Computed values

We ran GGA-PBEsol on a Li-on-Si substitution (Li_{Si}) in CsCl-type cobalt monosilicide (1/16 substitution) and found that its density of states N(E) averaged over approximately EF ± 0.4 eV is 0.601 states/eV per atom, its spin polarization around the Fermi energy is -31.89 %, its total magnetization of the cell is 9.159 μ_B and its largest on-site spin moment is 0.611 μ_B.
We ran GGA-PBEsol on a Ti-on-Ir substitution (Ti_{Ir}) in IrBaNaH6 [#216] (1/4 substitution) and found that its total magnetization of the cell is 0.999 μ_B and its largest on-site spin moment is 0.740 μ_B.
When Ni3PtCo3 [#176] is calculated with GGA-PBEsol, the vt (polycrystal) is 2.889 km s⁻¹ and the Debye temperature (elastic) is 430.6 K.
When a (100)-oriented FeNb2 surface [#140] (9.0 Å thick film) is calculated with r²SCAN, the density of states N(E) averaged over approximately EF ± 0.2 eV is 0.914 states/eV per atom, the spin polarization around the Fermi energy is 5.96 % and the largest on-site spin moment is 2.050 μ_B.
When Si substituting for Al (6-fold site) in Cu2Al3 [P-3m1] (1 in 18) is calculated with r²SCAN, the lattice parameter a is 4.091 Å, the cell length c is 5.002 Å, the mean distance between the dopant and its 6 nearest neighbours is 2.457 Å and the ΔV_atom/V_atom is -0.261 %.
When Zn3Cd3S2TeSe3 [#6] is calculated with r²SCAN, the D_calc is 5.233 g/cc, the mean nearest-neighbour (NN) spacing is 2.467 Å, the lattice parameter a is 7.204 Å, the b lattice parameter is 4.150 Å, the cell length c is 10.21 Å and the interaxial angle β in the conventional cell is 90.22 degrees.
When an Ag-on-Zn substitution (Ag_{Zn}) in ZnBF5 [#15] (1/4 substitution) is calculated with DFT-LDA, the total magnetization of the cell is 1 μ_B and the largest on-site spin moment is 0.599 μ_B.
When RuW5Ta6 [#71] is calculated with GGA-PBEsol, the bulk elastic modulus is 267 GPa.
We ran GGA-PBEsol on a (100)-oriented CuPt2 surface [#63] (5.6 Å thick film) and found that its density of states N(E) averaged over approximately EF ± 0.2 eV is 1.407 states/eV per atom.
We ran r²SCAN on a (110)-oriented elpasolite CrNaK2F6 surface (5.8 Å thick film) and found that its CBM depth below vacuum is 1.84 eV.
We ran r²SCAN on a substitutional Ir atom (Ir_{Sn}) in diamond cubic elemental tin (1/32 substitution) and found that its density of states N(E) averaged over approximately EF ± 0.4 eV is 0.203 states/eV per atom.
We ran r²SCAN on Sn2GeSi11 [#1] and found that its density of states N(E) averaged over approximately EF ± 0.4 eV is 0.116 states/eV per atom.
We ran r2SCAN+D3(BJ) on a neutral vacancy on the Ti sublattice (V_{Ti}) (site 3 of 3) in Ti2S3 (dititanium trisulfide) [#163] (40-atom simulation cell) and found that its density of states N(E) averaged over approximately EF ± 0.4 eV is 0.535 states/eV per atom.
When a (100)-oriented CdSr2PAs surface [#36] (8.7 Å thick film) is calculated with HISS+SOC, the CBM depth below vacuum is 2.88 eV.
We ran GGA-PBEsol on Hf3C [#182] and found that its density of states N(E) averaged over approximately EF ± 0.4 eV is 0.867 states/eV per atom, its shear modulus (VRH average) is 67.79 GPa, its Young's modulus E in the Hill approximation is 176.7 GPa, its C11 is 246.6 GPa, its C12 is 105.2 GPa and its C13 is 96.79 GPa.
When Al substituting for Ga in Ta2MoGa [P4/mmm] (1 in 8) is calculated with r²SCAN, the energy of substitution is 0.03 eV.
When BiSn5Sb4 [#139] is calculated with DFT-LDA (remark: doubtful: it includes the strain energy of another functional's geometry), the heat of formation is 0.04 eV atom⁻¹.
We ran GGA-PBEsol on OsK2O2F4 [#12] and found that its heat of formation is -2.06 eV atom⁻¹.
Measurements on Bi2Te2S (R-3m) find a band gap of 0.22 eV (polycrystal, from the Seebeck coefficient against temperature). When tetradymite (Bi2Te2S) [R-3m] is calculated with HSE06+D3(BJ), the calculated widest gap in the density of states around EF is 0.547 eV and the calculated ε(lowest unoccupied) − ε(highest occupied) is 0.547 eV.
We ran r2SCAN+SOC on the (10-11) surface of Mg2Rh3Ge2 [R-3m] (10.9 Å film) (remark: doubtful: it includes the strain energy of another functional's geometry) and found that its surface energy is 1.63 J/m2.
When the (100) surface of MgMnP [P4/nmm] (3.7 Å film) is calculated with GGA-PBEsol, the total magnetic moment per atom is 0.73 μB per atom.
We ran r2SCAN+D3(BJ) on the (010) surface of Zr8CN2 [C2/m] (3.8 Å film) and found that its WF is 3.31 eV.
When a neutral vacancy on the Ru sublattice (V_{Ru}) in Zn2Ru2LaC [#123] (24-atom simulation cell) is calculated with r²SCAN, the largest host-atom relaxation distance is 0.229 Å.
When AlMg3Pd4 [#229] is calculated with r²SCAN, the D_calc is 7.183 g/cc, the mean nearest-neighbour (NN) spacing is 2.702 Å, the lattice parameter a is 6.240 Å, the average distance between Al and its 8 nearest neighbours is 2.702 Å and the average distance between Mg and its 8 nearest neighbours is 2.702 Å.